DFT results

trigonal Al6Cu3Co (No. 156) by r2SCAN => density 4.826 g/cm³, mean distance to the nearest neighbour 2.419 Å, lattice constant a 4.079 Å, lattice constant c 9.826 Å, mean distance from the Co site to its 11 nearest neighbours 2.534 Å
monoclinic Ta4Te7S (No. 6), biaxially strained by +4.5% in the (001) plane by r²SCAN+D3(BJ) => longest distance from Ta to its first shell of neighbours 2.865 Å, strain normal to the (001) plane -2.671 %
rhombohedral Ga3Zn3Cd2 (No. 155) by HSE06 => density of states within about 0.2 eV of the Fermi level 0.259 states/eV per atom
tetragonal Ir3MoTi4 (No. 139) by PET-OMat-S (machine-learned potential) => elastic constant C44 90.04 GPa, Poisson's ratio (Hill average) 0.322, longitudinal speed of sound in a polycrystal 5.221 km/s, transverse speed of sound in a polycrystal 2.678 km/s, elastic Debye temperature 360.9 K
tetragonal BiTaMg (No. 129) by r2SCAN => density 10.24 g/cm³, mean distance to the nearest neighbour 3.018 Å, lattice constant a 4.291 Å, lattice constant c 7.296 Å, mean distance from the Ta site to its 12 nearest neighbours 3.033 Å
tetragonal K2BrI (No. 123) by PBEsol+D3 => formation energy -2.09 eV per atom
monoclinic HfCs4O4 (No. 12) by LDA (remark: doubtful: it includes the strain energy of another functional's geometry) => formation energy -2.11 eV per atom
orthorhombic Ti2ZrBa3O9 (No. 38) by rigid-ion Morse (force field) => volume 13.5 Å³ per atom
CdPtSn (F-43m), on the lattice of MgPtSn by PBEsol => density of states within about 0.2 eV of the Fermi level 0.382 states/eV per atom, mean Fermi velocity 10.96 10⁵ m/s, shear modulus (Hill average) 26.61 GPa, Young's modulus (Hill average) 74.71 GPa, elastic constant C11 162.1 GPa, elastic constant C12 113.0 GPa
orthorhombic Co3RuSi8 (No. 65), under 4 GPa pressure by r²SCAN+rVV10 => density of states within about 0.4 eV of the Fermi level 0.373 states/eV per atom
orthorhombic Mg3STe2 (No. 44) by r²SCANh => calculated smallest direct gap 3.184 eV
monoclinic C2H8CaN2O4Te2 (No. 14), under 8 GPa pressure by HSE06 => mean electron effective mass 1.50 electron masses
monoclinic SnGe3Se3Te (No. 6), biaxially strained by +2.4% in the (001) plane by r2SCAN => mean electron effective mass 0.27 electron masses
orthorhombic Cs3SbO4 (No. 44) by HSE06 => density 4.451 g/cm³, mean distance to the nearest neighbour 2.232 Å, lattice constant a 6.722 Å, lattice constant b 9.207 Å, lattice constant c 7.047 Å, mean distance from the Sb site to its 4 nearest neighbours 1.886 Å
Fe3Co3Pt2 (P4mm) by EAM (force field) (remark: doubtful: it relaxed to a cell whose proportions differ from the given one's by over 8%) => volume 11.9 Å³ per atom
monoclinic ReTa4Se10 (No. 8) by rVV10 => volume 22.4 Å³ per atom
PtCu3 (Pm-3m), +3% uniaxial strain along [110] by r²SCAN-L (remark: doubtful) => mean Fermi velocity 5.708 10⁵ m/s
Sr2Sc2O5 (P4/mmm), -3% uniaxial strain along [100], other dimensions held by SCAN+rVV10 => calculated band gap 2.40 eV
trigonal Sn3Hf2S4Se6 (No. 156), biaxially strained by -0.75% in the (0001) plane by r²SCAN+D3(BJ) => mean electron effective mass 0.49 electron masses
hexagonal SiSn (No. 186), biaxially strained by +3% in the (0001) plane by r2SCAN => lattice constant a 4.364 Å, lattice constant c 6.928 Å, density 4.266 g/cm³, mean distance to the nearest neighbour 2.627 Å, shortest distance from Si to its first shell of neighbours 2.627 Å, longest distance from Si to its first shell of neighbours 2.655 Å
hexagonal manganese disulphide (No. 186), biaxially strained by -3.6% in the (0001) plane by LDA => net magnetic moment 0.63 μB per atom
orthorhombic Zn2AuLaSi (No. 44), -1.2% uniaxial strain parallel to [100] by r2SCAN => longest distance from Au to its first shell of neighbours 2.606 Å, mean transverse strain 0.366 %
tetragonal Ni4Pd4Si3Ge (No. 107) by PET-OMat-S (machine-learned potential) => shear modulus (Hill average) 58.45 GPa, Young's modulus (Hill average) 157.8 GPa, elastic constant C11 280.7 GPa, elastic constant C12 94.36 GPa, elastic constant C13 133.6 GPa, elastic constant C33 306.1 GPa
cubic CdCu4Ti (No. 216), at the lattice parameters of ZrCu4Cd by HSE06 => calculated band gap 0.00 eV
monoclinic Sn3Ge5S8 (No. 8), Cm chemical order, 38% hetero-pairs by BLYP (remark: doubtful: it includes the strain energy of another functional's geometry) => energy relative to the Cm order with 25% unlike pairs 1.638 meV/atom
triclinic PdCo3Fe (No. 1), ordered, space group P1 by r2SCAN (remark: doubtful: it includes the strain energy of another functional's geometry) => energy relative to the Cm order -14.41 meV/atom
rhombohedral Sb2Se2S (No. 160) by r²SCAN+rVV10 => bulk modulus 37 GPa
tetragonal dilithium cyanamide (No. 139), biaxially strained by +1% in the (001) plane by r2SCAN => volume 11.8 Å³ per atom [lab value: unstrained Li2CN2 (I4/mmm): volume 11.78 Å³/atom (diffraction)]
orthorhombic Zr2SrBaO6 (No. 38) by HSE06@PBE => calculated band gap 5.15 eV
trigonal BiCdCsBr6 (No. 149) by PET-OMAD-S (machine-learned potential) (remark: without LO-TO splitting) => highest zone-center phonon frequency 159 cm⁻¹
tetragonal Cu2AgF4 (No. 111), under 1 GPa pressure by r²SCAN+rVV10 => density of states within about 0.2 eV of the Fermi level 0.478 states/eV per atom, spin polarisation near the Fermi level -100 %, largest spin moment on one atom 0.429 μB
CsAgC2 (P42/mmc) by mBJ (remark: doubtful) => hole mass (harmonic mean over directions) 1.354 m_e